DFT results

Crystal, Symmetry, Theory, Bulk modulus [GPa], experiment
HfZr3O8, P2, GGA-PBE, 166, -
Ru, Fm-3m, GGA-PBE, 305, Ru (P63/mmc): bulk modulus = 321 GPa